[DFT (r2SCAN)] CsC8 in P6/mmm: shear modulus = 68 GPa, Young's modulus = 167 GPa
[DFT (r2SCAN)] copper lead silicide (Cu72PbSi23) in P-6m2, #187: volume = 11.8 Å³/atom
[r2SCANh] barium niobium oxide (BaNb2O6) in Pmma, #51: calculated band gap = 3.15 eV; vs observed: BaNb2O6 (C2221): band gap 3.77 eV (powder, diffuse reflectance)
[DFT (r2SCAN)] Ag2ZnSiSe3S in Cm, #8: volume = 23.2 Å³/atom